Computed values

crystal & space group & case & functional & remark & result & lab value \\
\hline
ordered Ga$_{0.5}$Al$_{0.5}$N & P4/mmm, no. 123 & uniaxially strained by -1.5% along [110] & r2SCAN+rVV10 & - & theoretical band gap 1.67 eV & - \\
BeTe & F-43m & at 4 GPa & GGA-PBEsol & - & static permittivity 8.5 & - \\
TiNbCo6 & P-6m2 & - & GGA-PBE & - & energy of formation -0.17 eV per atom & - \\
Ta$_2$NbN$_3$ & R32, no. 155 & (0001) in-plane biaxial strain of +3.6%, no out-of-plane cell relaxation & GGA-PBEsol & - & energy relative to the unstrained cell 67.60 meV/atom; mean in-plane stress, positive in tension 26.30 GPa & - \\
ordered Cd$_{0.5}$Hg$_{0.5}$S & P-4m2, no. 115 & - & PET-OMAD-S (machine-learned potential) & - & elastic constant C44 24.25 GPa; Poisson's ratio (Hill average) 0.378; longitudinal speed of sound in a polycrystal 3.581 km/s; transverse speed of sound in a polycrystal 1.584 km/s; elastic Debye temperature 182.0 K & - \\
YSi2 & P6/mmm & - & LDA & - & density of states within about 0.2 eV of the Fermi level 0.603 states/eV per atom; mean Fermi velocity 6.733 10⁵ m/s & - \\
NaCl-type LiBr & - & external pressure of 10 GPa & PET-OMAD-S (machine-learned potential) & - & volume 16.0 Å³ per atom & LiBr (Fm-3m) at ambient pressure: volume = 20.81 Å³/atom (diffraction) \\
zinc-blende BP & - & +2% uniaxial deformation along [111], cell otherwise fixed & GGA-PBEsol & - & mean distance to the nearest neighbour 1.965 Å; shortest distance from P to its first shell of neighbours 1.965 Å; longest distance from P to its first shell of neighbours 1.988 Å & - \\
RuAlN$_2$ & P-4m2, no. 115 & - & MACE-MPA-0 (machine-learned potential) & doubtful: it relaxed to a cell whose proportions differ from the given one's by over 8% & lowest optical phonon at the zone centre (negative if imaginary) 82.87 cm⁻¹ & - \\
ordered Al$_{0.75}$Ga$_{0.25}$P & P-43m, no. 215 & - & GGA-PBEsol & - & highest zone-centre vibration of the computed cell 433.7 cm⁻¹; energy of mixing from AlP and GaP in the F-43m structure 3.125 meV/atom & - \\
TiW$_2$CN$_2$ & P-6m2, no. 187 & - & SevenNet-0 (machine-learned potential) & - & elastic constant C44 57.70 GPa; Poisson's ratio (Hill average) 0.398; longitudinal speed of sound in a polycrystal 6.203 km/s; transverse speed of sound in a polycrystal 2.558 km/s; elastic Debye temperature 395.7 K & - \\
D022 TaAl$_3$ & - & - & GGA-PBEsol & doubtful & resistivity at 300 K 23.7 μΩ cm & resistivity = 141.9 μΩ cm \\